DFT results

PBEsol+D3 predicts that BPTe4 (I222) (remark: doubtful: it includes the strain energy of another functional's geometry) has a formation enthalpy of 0.30 eV/atom.

LDA gives Pb2HfSnO6 (I4mm) (remark: doubtful: it includes the strain energy of another functional's geometry) a formation enthalpy of -2.34 eV/atom.

PBE+U gives MgPb3V2O9 (Cm) a formation enthalpy of -2.16 eV/atom.

PET-MAD-S 1.6 (machine-learned potential) gives W3MoGeSi7 (Cm) a formation enthalpy of -0.29 eV/atom.

rev-vdW-DF2 predicts that NbW3S2Se6 (P3m1) has a formation enthalpy of -0.71 eV/atom.

PBEsol predicts that HfZr2SnO8 (Amm2) has a formation enthalpy of -3.08 eV/atom.

PBE predicts that ordered AlP0.2As0.8 (I-4m2) has a formation enthalpy of -0.51 eV/atom.

r2SCAN predicts that ordered Sn0.3Si0.7 (R3m) has a formation enthalpy of 0.16 eV/atom.

PET-OMat-S (machine-learned potential) predicts that MoC (P63/mmc) has a formation enthalpy of -0.03 eV/atom. When MoC (simple hexagonal, P-6m2) is measured, the formation enthalpy is -8.4 kJ/mol (298 K).

SevenNet-l3i5 (machine-learned potential) predicts that AuBi2 (P6/mmm) has a formation enthalpy of 0.19 eV/atom.

SevenNet-l3i5+D3(BJ) (machine-learned potential) gives CO2 (P6222) a formation enthalpy of -0.63 eV/atom.

PBE gives ordered Sc0.75In0.25N (Fmmm) (remark: doubtful: it includes the strain energy of another functional's geometry) a formation enthalpy of -1.53 eV/atom.

MACE-MPA-0 (machine-learned potential) predicts that Sn2Ge5C (P3m1) has a formation enthalpy of 0.29 eV/atom.

SevenNet-0 (machine-learned potential) predicts that Hf2Mo2Se5Te3 (P3m1) (remark: doubtful: it includes the strain energy of another functional's geometry) has a formation enthalpy of -0.75 eV/atom.

PBE gives TiZr2SiO8 (Cmm2) a formation enthalpy of -3.03 eV/atom.

PBEsol gives Ag5AuSn2 (Pm) a formation enthalpy of -0.07 eV/atom.

PBEsol gives FeCo2MnNi4 (P-4m2) a formation enthalpy of -0.04 eV/atom.

PET-MAD-S 1.6 (machine-learned potential) predicts that WTiS2Se2 (Cm) (remark: doubtful: it includes the strain energy of another functional's geometry) has a formation enthalpy of -0.98 eV/atom.

PET-OMAD-S (machine-learned potential) gives InYB2N4 (Pmm2) a formation enthalpy of -0.38 eV/atom.

PBE predicts that Pb2WO5 (C2/m) (remark: doubtful: it includes the strain energy of another functional's geometry) has a formation enthalpy of -1.72 eV/atom.

PBE gives TiMoCoPt (F-43m) (remark: not the ground state) a formation enthalpy of -0.24 eV/atom.

PBE+U predicts that La3NiPbO8 (Cmcm) has a formation enthalpy of -2.67 eV/atom.

revTPSS gives ZrSi3O8 (P3m1) (remark: doubtful: it includes the strain energy of another functional's geometry) a formation enthalpy of -2.85 eV/atom.

LDA gives Ca2Mg4SbBi3 (P3m1) (remark: doubtful: it includes the strain energy of another functional's geometry) a formation enthalpy of -0.64 eV/atom.

PBEsol predicts that Al4HfTiC5 (R3m) has a formation enthalpy of -0.38 eV/atom.

r2SCAN gives TiSnSe (P3m1) (remark: doubtful: it includes the strain energy of another functional's geometry) a formation enthalpy of -0.55 eV/atom.

PBEsol predicts that SrTeO3 (P21/m) has a formation enthalpy of -2.01 eV/atom.

PBEsol gives Sr2CaRu3O9 (P4/mmm) a formation enthalpy of -1.82 eV/atom.

PBE gives rutile TiO2 a formation enthalpy of -3.01 eV/atom. Experimentally, TiO2 (P42/mnm) has a formation enthalpy of -943.9 kJ/mol, or -3.261 eV/atom (298 K, CODATA review of thermochemical data).

PBEsol predicts that LuGdO3 (P3m1) has a formation enthalpy of -3.65 eV/atom.

MACE-MPA-0 (machine-learned potential) gives Rb3K3Ag2O2 (P4mm) a formation enthalpy of -0.60 eV/atom.

SevenNet-0 (machine-learned potential) gives FeIrPt2 (Fm-3m) a formation enthalpy of 0.09 eV/atom.